First-principles data

r2SCAN predicts that VIrP (space group Pnma) has a maximum on-site magnetic moment of 1.71 Bohr magnetons, a magnetisation μ<sub>0M</sub> of 0.00 T and an energy advantage of parallel spin alignment over the best alternative arrangement of -107.9 meV per magnetic atom.
r2SCAN predicts that LuZrHgGa2 (space group Cmmm) has a total magnetic moment per atom of 0.00 μB/atom.
r2SCAN predicts that NaMnP (space group P4/nmm, tetragonal) has a total magnetic moment per atom of 0.00 μB/atom.
Experimentally, BaCdGe (P63/mmc) has a volume of 29.99 Å³/atom (diffraction). r2SCAN predicts that BaCdGe (space group P6<sub>3</sub>/mmc, hexagonal) has a cell volume per atom of 30.6 Å³/atom.